| crystal | symmetry | case | method | remark | V/N [A^3/atom] | experimental value |
|---|---|---|---|---|---|---|
| LiScCl4 | P2/m | - | HSE06+D3 | - | 23 | - |
| WNi2Al | P63/mmc | - | DFT-PBEsol | - | 13 | - |
| RbCeS2 | R-3m | ε_[1-100] = -1.2%, uniaxial | hybrid DFT (HSE06) | - | 30 | unstrained RbCeS2 (R-3m): volume 29.77 Å³/atom (293 K, diffraction) |
| Ag2GeS3 | Cmc21 | - | DFT-PBEsol | - | 22 | volume 22.06 Å³/atom (diffraction) |
| KBrF6 | R-3 | - | rMS-RPBEl | doubtful | 19 | - |
| Ta3In | Pm-3n | at 6 GPa | DFT-PBEsol | - | 18 | - |
| HfSnO4 | Cmmm | -4.5% biaxial strain in the (001) plane | DFT-PBEsol | - | 12 | - |
| BaSrAg2Ge6 | Amm2 | - | DFT (r2SCAN) | - | 22 | - |